First-principles data

Formula & Space group & System & Theory & Net magnetic moment [μB/atom] & experiment \\
\hline
B2 FeCo & Pm-3m & - & r²SCAN & 2.4 & saturation moment per atom = 2.4 μB (nearly complete atomic order) \\
Fe2Co3Ni3 & P4mm & - & PBE & 1.5 & - \\
FeCrO₃ & R32 & (112̄0) biaxial strain, ε = +2.25% & PW91 & 0.0 & - \\
NiCoW₄ & R3̄m & - & PBEsol & 0.2 & - \\
NiLaSrO₄ & Cmcm & - & r²SCAN & 0.1 & - \\
TiCrCN & Pmmm & (001) biaxial strain, ε = +1.2% & PBE & 0.0 & - \\
CoBa₂HgO₄ & P4/mmm & - & PBEsol & 0.2 & - \\
Fe2Co2Pd3Ni & P2/m & +1.6% biaxial strain in the (001) plane, other dimensions held & PBE & 1.4 & - \\
NiCoFe₂ & P4/mmm & - & PBEsol & 1.9 & - \\
Fe3NiN & Pm-3m & +1.5% uniaxial strain along [110] & PBEsol & 1.5 & unstrained Fe3NiN (Pm-3m): saturation moment per atom = 1.43 μB (powder) \\
VTiCN & P3m1 & lattice parameters set to TiNbCN values & TPSS & 0.3 & - \\
CoFe₃B₄ & Pm & [010] axis strained by +3%, remaining dimensions unchanged & PBE & 0.4 & - \\
Cu2Br3 & R-3c & - & HSEsol & 0.2 & - \\
VSnSe4 & P2/m & -1.5% uniaxial strain along [010] & rVV10 & 0.0 & - \\
NbRuBa₂O₆ & P4/mmm & +2% strain applied along the [110] axis & r²SCAN & 0.1 & - \\
Co₃Cd₂MgO₆ & P3m1 & - & PBE & 0.8 & - \\
antiperovskite PdFe₃N & - & - & PBEsol & 1.6 & - \\
CrOBr & - & sheet & optB86b-vdW & 1.0 & - \\
ReTiS₄ & P6̄m2 & at 2 gigapascals & rev-vdW-DF2 & 0.1 & - \\
YCoGe & Pnma & - & PBE & 0.0 & - \\
VTaO4 & I41md & +2% biaxial strain in the (001) plane & PBEsol & 0.3 & - \\
Ta₂Gd₂O₇Cl₂ & C2/m & - & PBE+U & 1.1 & - \\
Ni₅PtMn₂ & Cmmm & +2% strain applied along the [100] axis & PW91 & 1.2 & - \\
CeRuPO & P4/nmm & at 5 GPa & LDA & 0.1 & CeRuPO (tetragonal ZrCuSiAs type, P4/nmm) at ambient pressure: saturation moment per atom = 0.3 μB (single crystal, in a saturating field, in the basal plane, magnetization) \\